Q: What does hybrid DFT (HSE06) give for AuSn4Sb [R-3m, no. 166]?
A: The density of states within about 0.2 eV of the Fermi level is 0.389 states/eV per atom.

Task: estimate the DFT (PBEsol) result for ZrNbFe3Co [R3m, no. 160].
Answer: net magnetic moment 0.0 μB per atom

Task: estimate the BLYP result for LaFeCN [P4/nmm, no. 129] (under an applied pressure of 20 GPa).
Answer: calculated band gap 0.0 eV

Q: What does DFT (r2SCAN) give for TaTi3Bi2P2 [P3m1, no. 156]?
A: The reflectance at 589 nm is 47.96 %, the refractive index at 589 nm is 3.148, the extinction coefficient at 589 nm is 2.644, the refractive index at 193 nm is 1.702 and the extinction coefficient at 193 nm is 2.380.

Task: estimate the GW (G₀W₀@r²SCAN) result for K3Tl2Br5 [I4/mmm, no. 139].
Answer: calculated band gap 4.4 eV

Q: What does DFT (PBEsol) give for Sc3S2 [R-3m, no. 166] (biaxially strained by -1.5% in the (10-10) plane)?
A: The volume is 19 Å³ per atom.

Task: estimate the DFT (LDA) result for TaNb2S3Se3 [P3m1].
Answer: density of states within about 0.2 eV of the Fermi level 0.623 states/eV per atom

Q: What does DFT (PBEsol) give for δ-Mn2O3?
A: The density of states within about 0.2 eV of the Fermi level is 0.465 states/eV per atom, the spin polarisation near the Fermi level is 34.40 % and the largest spin moment on one atom is 4.058 μB.
Experimentally, Mn2O3 (Pbca) has an ordered moment of 3.3 μB (for Mn, 2 K, neutron powder diffraction).

Task: estimate the DFT (PBEsol) result for In2Sn [Fm-3m, no. 225].
Answer: formation energy 0.1 eV per atom

Q: What does optB88-vdW give for ordered Zr0.5Ti0.5GeO4 [I-4, no. 82] (biaxially strained by +2.4% in the (001) plane) (remark: doubtful)?
A: The mean electron effective mass is 7.57 electron masses.

Task: estimate the revPBE0 result for PbCO3 [Pmmn, no. 59] (under an applied pressure of 8 GPa).
Answer: calculated smallest direct gap 6.250 eV
Experimentally, PbCO3 (Pnma) at ambient pressure has a band gap of 4.4 eV.

Q: What does GAM give for RuPt2AgRh4 [R-3m, no. 166]?
A: The net magnetic moment is 0.7 μB per atom.

Q: What does AM05 give for ZnPd2Ag [Fm-3m, no. 225] (with the lattice vectors of MgPd2Ag)?
A: The density of states within about 0.2 eV of the Fermi level is 0.206 states/eV per atom and the mean Fermi velocity is 8.900 10⁵ m/s.

Task: estimate the PET-OMat-S (machine-learned potential) result for Ru8Co [I4/mmm, no. 139].
Answer: lowest optical phonon at the zone centre (negative if imaginary) -188.0 cm⁻¹

Q: What does DFT (r2SCAN) give for AgCd2AlSe4 [Cm, no. 8] (-1.5% axial strain in the [100] direction)?
A: The calculated smallest direct gap is 0.726 eV.

Task: estimate the DFT (PBEsol) result for IrCo3Ni2 [Amm2, no. 38].
Answer: density of states within about 0.2 eV of the Fermi level 1.064 states/eV per atom, spin polarisation near the Fermi level -34.29 %, shear modulus (Hill average) 116.4 GPa, Young's modulus (Hill average) 302.8 GPa, largest spin moment on one atom 1.854 μB and Poisson's ratio (Hill average) 0.300